First-principles data

With PBEsol, we obtain for KLaSSe (R3m) a formation energy from the elements of -1.86 eV atom⁻¹.
With r²SCAN, we obtain for BaY2Se3 (P-3m1) a C33 of 99.82 GPa, a C44 of 52.80 GPa, a ν (Hill average) of 0.276, an aggregate compressional wave velocity V_P of 4.446 km s⁻¹, a transverse sound velocity v_t of the polycrystalline aggregate of 2.474 km s⁻¹ and a Debye temperature from elastic constants of 272.6 K.
Calculations on Ba2SrAs2 (P-3m1) (+0.75% biaxial strain in the (0001) plane) with HSE06 yield an a of 5.494 Å, a lattice parameter c of 7.031 Å, a density of 4.627 g/cm3, an average nearest-neighbor distance ⟨d_NN⟩ of 3.291 Å, a smallest first-neighbour distance of arsenic of 3.241 Å and a d_max from As to its first coordination shell of 3.573 Å.
With PBEsol, we obtain for Tl3CO3F (P63/m, no. 176) a static ε_r of 24.6.
With PBEsol, we obtain for YSc2GaO (P4/mmm, no. 123) a C33 of 209.8 GPa, a C44 of 50.97 GPa, a Drude plasma energy ħω_p averaged over directions of 3.834 eV, an unscreened plasma energy in the basal plane of 3.765 eV, a c-axis Drude plasma frequency of 3.967 eV and a directionally averaged resistivity–mean free path product of 13.38 10⁻¹⁶ Ω m².
With PET-OMAD-S (machine-learned potential), we obtain for HfTiN2S (I4mm) (-1% biaxial strain in the (001) plane) (remark: without LO-TO splitting) a highest-frequency Γ mode without LO–TO splitting of 675 1/cm.
With r²SCAN, we obtain for Ba2CdO3 (C2/c) (on the lattice of Ba2ZnO3) a static ε_r of 17.8.
With PBEsol, we obtain for K2PtS2 (Immm) an effective mass of electrons of 0.61 m0.
Calculations on RuGa2 (Fddd, no. 70) (pressure: 4.5 GPa) with HSE06 yield a lowest zone-center optical phonon frequency (negative if imaginary) of 83.18 1/cm.
With LDA, we obtain for Pd7Ni (Fm-3m, no. 225) (remark: doubtful) an average volume per atom of 13.8 Å³/atom.
Calculations on FeSeS (Pmn21, no. 31) (strained +1.5% in shear between [010] and [001]) with PET-OMat-S (machine-learned potential) yield a strain energy E_s of 1.308 meV per atom and a shear stress of 1.815 GPa.
With rev-vdW-DF2, we obtain for PtSnTe3S (P3m1, no. 156) (uniaxial strain ∥ [11-20]: -1%) an average volume per atom of 26.7 Å³/atom.
With HSE06, we obtain for Au2AgGa2 (P-3m1, no. 164) (remark: doubtful: it relaxed to a cell whose proportions differ from the given one's by over 8%) a compression modulus of 82 GPa.
Calculations on Sc4AsSe3 (Cmmm, no. 65) with PET-OMat-S (machine-learned potential) yield an average volume per atom of 20.7 Å³/atom.
Calculations on CsLi2AsBr6 (R-3, no. 148) with r²SCAN+D3(BJ) yield a formation energy from the elements of -1.46 eV atom⁻¹.
Calculations on MgPt2In (P4/mmm, no. 123) with LDA (remark: doubtful) yield a Fermi velocity averaged over the Fermi surface of 9.640 10⁵ m/s.
With PET-OMat-S (machine-learned potential), we obtain for Pb3ZnS2Se2 (R3m, no. 160) (remark: without LO-TO splitting) a highest-frequency Γ mode without LO–TO splitting of 231 1/cm.
With PBEsol, we obtain for Cu3O (P-31m, no. 162) (pressure: 6 GPa) a calculated electronic band gap of 0.00 eV.
Calculations on RbKSb2S4 (C2, no. 5) (biaxial ε_∥ = +1.6%, (001) plane) with r²SCAN+SOC yield a strain energy E_s of 1.499 meV per atom and a ⟨σ_∥⟩ (tension positive) of 0.456 GPa.
Calculations on Sn2Sb2STe4 (P-3m1) with r²SCAN-L (remark: doubtful: it includes the strain energy of another functional's geometry) yield a formation energy from the elements of -0.21 eV atom⁻¹.
Calculations on TeSe3O12 (P2, no. 3) (strained +1.5% in shear between [001] and [010]) with PBEsol (remark: doubtful) yield a static ε_r of 14.1.
Calculations on scheelite-type CaMoO4 (I41/a) with LDA yield an average volume per atom of 12.1 Å³/atom. In the lab, CaMoO4 (I41/a) shows a volume of 12.98 Å³/atom (diffraction).
Calculations on inverse Heusler Mn2RuSn (F-43m, no. 216) (biaxial ε_∥ = -1.5%, (111) plane) with PBEsol (remark: doubtful; without LO-TO splitting) yield a highest-frequency Γ mode without LO–TO splitting of 260 1/cm.
With PBEsol, we obtain for ScZrCdZn (P4mm) a formation energy from the elements of -0.28 eV atom⁻¹.